First-principles data

DFT-HSE06 gives Ti8O13 (space group R-3) a calculated band-gap energy of 0.5 eV.

DFT-r2SCAN predicts that NaAuO2 (space group Cmcm) has a calculated band-gap energy of 1.5 eV.

DFT-HSE06 predicts that In₆TeO₁₂ (space group R3̄) has a calculated band-gap energy of 3.0 eV.

DFT-HSE06 predicts that CuHg₂AlS₄ (space group I4̄2m) has a calculated band-gap energy of 1.4 eV.

an optimally tuned hybrid with spin-orbit coupling predicts that LaSnSbO₆ (space group P312) has a calculated band-gap energy of 5.9 eV.

DFT-r2SCAN predicts that HfZrIr₂ (space group Amm2) has a calculated band-gap energy of 0.0 eV.

DFT-HSE06 predicts that Ti₄In₂CO (space group P3̄m1) has a calculated band-gap energy of 0.0 eV.

an optimally tuned hybrid with spin-orbit coupling predicts that GaAl3N4 (space group Pmn21) has a calculated band-gap energy of 5.7 eV. Experimentally, Al0.75Ga0.25N (alloy, wurtzite, P63mc) has a band gap of 5.25 eV (film, 300 K, deep-UV photoluminescence).

DFT-r2SCAN gives Ba2NiRuO6 (space group Fm-3m) a calculated band-gap energy of 0.0 eV.

DFT-r2SCAN predicts that Y₂Cu₁₇ (space group R3̄m) has a calculated band-gap energy of 0.0 eV.

DD-r2SCANH with spin-orbit coupling gives wittichenite-type Cu₃SbS₃ a calculated band-gap energy of 1.8 eV. Experiment gives Cu3SbS3 (I-43m) a band gap of 1.0 eV (approximate).

DFT-HSE06 gives rock salt MgS a calculated band-gap energy of 3.8 eV.

DFT-HSE06 predicts that Cu2CdGeTeS3 (space group Cm) has a calculated band-gap energy of 1.2 eV.

DFT-HSE06 predicts that Ca₂Ga₂SiO₆(OH)₂ (space group I4̄2m) has a calculated band-gap energy of 5.5 eV.

DFT-r2SCAN predicts that Gd₄Te₇ (space group Pban) has a calculated band-gap energy of 0.0 eV.

DFT-HSE06 predicts that Ca₂LaAgF₈ (space group I4/mmm) has a calculated band-gap energy of 5.5 eV.

DFT-HSE06 gives Ba₃Sc₂Cr₂As₂O₅ (space group I4/mmm) a calculated band-gap energy of 0.0 eV.

DFT-r2SCAN gives Sr₃Ga₃N₅ (space group C2/c) a calculated band-gap energy of 1.8 eV.

DFT-HSE06 gives scheelite-type NaReO₄ a calculated band-gap energy of 5.1 eV.

DFT-HSE06 predicts that Th₃OsTe₂ (space group Pnma) has a calculated band-gap energy of 0.0 eV.

DFT-r2SCAN predicts that Sc8N5 (space group R-3m) has a calculated band-gap energy of 0.0 eV.

DFT-HSE06 predicts that OsSbTe (space group P2₁/c) has a calculated band-gap energy of 1.4 eV.

DFT-HSE06 predicts that Ra2Ge (space group Pnma) has a calculated band-gap energy of 0.0 eV.

an optimally tuned hybrid with spin-orbit coupling gives Sr₃Ga₂As₄ (space group C2/c) a calculated band-gap energy of 1.4 eV.

DFT-r2SCAN predicts that cubic double perovskite Ba₂YbTaO₆ has a calculated band-gap energy of 0.9 eV.

DFT-HSE06 predicts that LaMgB₅O₁₀ (space group P2₁/c) has a calculated band-gap energy of 7.8 eV.

DFT-HSE06 gives Rb₂HfS₃ (space group Pnma) a calculated band-gap energy of 2.9 eV.

DD-RSH-CAM with spin-orbit coupling predicts that wurtzite CdS (space group P6₃mc) has a calculated band-gap energy of 2.8 eV. As measured, it has a band gap of 2.41 eV (wurtzite, direct).

DFT (LDA) predicts that Sr₂SnBi₂ (space group Cmc2₁) has a calculated band-gap energy of 0.0 eV.

DFT-HSE06 predicts that La₂ZnO₄ (space group P4₂/ncm) has a calculated band-gap energy of 3.1 eV.

DD-RSH-CAM with spin-orbit coupling predicts that Mg₂GeO₄ (space group Fd3̄m) has a calculated band-gap energy of 7.2 eV. When Mg2GeO4 (spinel, Fd-3m) is measured, the optical gap is 5.1 eV (film, spectroscopic ellipsometry).

DFT-r2SCAN predicts that YPd₃S₄ (space group Pm3̄n) has a calculated band-gap energy of 0.0 eV.